| Crystal | Symmetry | Case | experiment | Functional | Remark | E$_{form}$ [eV/atom] |
|---|---|---|---|---|---|---|
| SiGe | Cm | - | - | PW91 | - | 0.03 |
| SnBiSbSe$_{4}$ | R3m | - | - | vdW-DF-cx | doubtful: it includes the strain energy of another functional's geometry | -0.41 |
| ordered Hg$_{0.8}$Zn$_{0.2}$Te | R3m | - | - | PET-OMat-S+D3(BJ) (machine-learned potential) | - | -0.13 |
| ordered In$_{0.8}$Ga$_{0.2}$Sb | Imm2 | - | - | DFT (PBEsol) | - | -0.09 |
| ordered Hf$_{0.5}$Ti$_{0.5}$VO$_{4}$ | Immm | - | - | DFT (PBE) | - | -2.76 |
| NaLi$_{2}$TlTe$_{3}$ | P4/mmm | - | - | DFT (PBEsol) | - | -0.50 |
| Y2Hf2ZrTi3 | Fmm2 | - | - | DFT (PBE) | - | 0.15 |
| TiMo | Cmmm | - | - | PET-MAD-S 1.6 (machine-learned potential) | - | -0.10 |
| Ta2C | Fd-3m | - | Ta2C (P-3m1): formation enthalpy = -197.5 kJ/mol (298 K) | DFT (PBE) | - | -0.50 |
| ordered AsSbSe$_{0.5}$Te$_{2.5}$ | Pm | ultrathin sheet, 1-layer-thick film | - | PBEsol+D3(BJ) | - | 0.08 |
| Ga$_{6}$N$_{2}$As$_{3}$Sb | Cm | - | - | DFT (PBE) | - | -0.05 |
| Pt$_{3}$Te$_{3}$SeS$_{2}$ | R3 | - | - | PET-OMat-S (machine-learned potential) | - | -0.36 |
| CuInSnGeO$_{6}$ | R3 | - | - | DFT (r2SCAN) | - | -1.55 |
| Bi4Sb2Te9 | C2/m | sheet, 1 layer | - | DFT-LDA | doubtful: it includes the strain energy of another functional's geometry | -0.11 |
| NiAs-type chromium antimonide | - | - | formation enthalpy = -5.999 kJ/mol (powder, 298 K, high-temperature direct synthesis calorimetry) | DFT (PBE) | - | 0.10 |
| PbSiGe$_{2}$ | I-42d | - | - | PET-OMAD-S (machine-learned potential) | - | 0.17 |